Computed values

HSE06 gives TiGe (space group Cmmm) a computed bandgap of 0.0 eV.
r²SCAN gives Au3 C6 Cs1 K2 (space group C2/m, no. 12) a computed bandgap of 2.2 eV.
Experiment gives Ge3 U1 (Pm-3m) a band gap of 0 eV (a metal, no gap). r²SCAN predicts that Ge3 U1 (space group Pm-3m, no. 221) has a computed bandgap of 0.0 eV.
vdW-DF2 gives Hg4 La3 Zn2 (space group C2/m, no. 12) a computed bandgap of 0.0 eV.
PBEsol+DMFT predicts that Co1 V5 (space group Cmmm, no. 65) has a computed bandgap of 0.0 eV.
HSE06 gives Co4Pt3Mn2 (space group C2/m) (-1.2% biaxial strain in the (001) plane) a computed bandgap of 0.0 eV.
Experiment gives unstrained ScVO4 (I41/amd) an optical gap of 3.49 eV (77 K, lowest band of the luminescence excitation spectrum). r²SCAN gives zircon ScVO4 (+2% biaxial strain in the (001) plane) a computed bandgap of 3.0 eV.
BLYP+U gives Ba1 Ca2 Sn4 (space group Immm, no. 71) a computed bandgap of 0.0 eV.
HSE06 gives C3 In1 N6 Y1 (space group Cm, no. 8) a computed bandgap of 2.9 eV.
sX-LDA predicts that Bi2 O7 Sr2 (space group C2/m, no. 12) (on the lattice of Sr2V2O7) has a computed bandgap of 2.4 eV.
AM05 predicts that double perovskite Sr2AlTaO6 (space group Fm-3m) (-1% uniaxial strain along [110]) has a computed bandgap of 3.6 eV.
DD-PBE0 gives C10H6O6 (space group C2/c, no. 15) (at 4.5 GPa) a computed bandgap of 3.9 eV.
HSE12 gives Cu2 Ge1 Pb1 S2 Se2 (space group C2, no. 5) a computed bandgap of 2.0 eV.
rMS-RPBEl predicts that Al2 Ge2 In1 Pt1 Sr3 (space group Amm2, no. 38) (on the lattice of Sr3PtAl2InSn2) has a computed bandgap of 0.0 eV.
HSE06 gives Ga2 Ni3 Sc1 (space group P63/mmc, no. 194) (-3% uniaxial strain along [0001]) a computed bandgap of 0.0 eV.
DD-r²SCANH gives C6H6N2O2Te (space group P-1, no. 2) (+1% biaxial strain in the (001) plane) a computed bandgap of 4.2 eV.
When unstrained Ag (Fm-3m) is measured, the band gap is 0 eV (a metal, no gap). HSE06 predicts that 3C-Ag (-0.75% biaxial strain in the (111) plane) has a computed bandgap of 0.0 eV.
PBEsol+D3(BJ) predicts that Al5 Sr2 Zn3 (space group P-4m2, no. 115) (+3% biaxial strain in the (110) plane) has a computed bandgap of 0.0 eV.
optB88-vdW predicts that Ag2Te3 (space group Fdd2) (+1.8% shear strain between [001] and [100]) has a computed bandgap of 0.0 eV.
HSE06 gives H6 Ni1 Pb1 (space group R-3m, no. 166) (+2.4% biaxial strain in the (10-10) plane, other dimensions held) a computed bandgap of 3.1 eV.
In the lab, unstrained U2Pt2Sn (P42/mnm) shows a band gap of 0 eV (a metal, no gap). PBEsol predicts that U2Pt2Sn (space group P4/mbm) (+1.5% shear strain between [100] and [001]) has a computed bandgap of 0.0 eV.
vdW-DF-cx gives As5 Ga6 In1 Sb2 (space group Imm2, no. 44) a computed bandgap of 0.0 eV.
CAM-B3LYP predicts that In3 Ru1 (space group P42/mnm, no. 136) (+3% biaxial strain in the (110) plane) has a computed bandgap of 2.6 eV.
N12 gives Ge4 Ni3 Y2 Zn1 (space group P-4m2, no. 115) a computed bandgap of 0.0 eV.
HSE06 predicts that orthorhombic LaTaO4 has a computed bandgap of 5.0 eV.
LDA gives ordered W0.25Mo0.75S1.75Te0.25 (space group Pm, no. 6) a computed bandgap of 0.6 eV.
r²SCAN gives ordered InP0.25As0.25Sb0.5 (space group Aem2, no. 39) (at 2 GPa) a computed bandgap of 0.2 eV.
HSE06 gives Co1 Ga2 Hf1 (space group Cmcm, no. 63) (+2% biaxial strain in the (100) plane) a computed bandgap of 0.0 eV.
HSE06 gives Ag1 P1 S1 (space group Pnma, no. 62) (at 1.5 GPa) a computed bandgap of 0.9 eV.
HSE12 predicts that As1 La2 Ni1 (space group Pnma, no. 62) has a computed bandgap of 0.0 eV.
When unstrained Si2 Ta1 (P6422) is measured, the band gap is 0 eV (a metal, no gap). HSE06 gives Si2 Ta1 (space group Cmcm, no. 63) (on the lattice of ZrSi2) a computed bandgap of 0.0 eV.
DD-r²SCANH gives beta-KrF2 (at 3 GPa) a computed bandgap of 7.3 eV.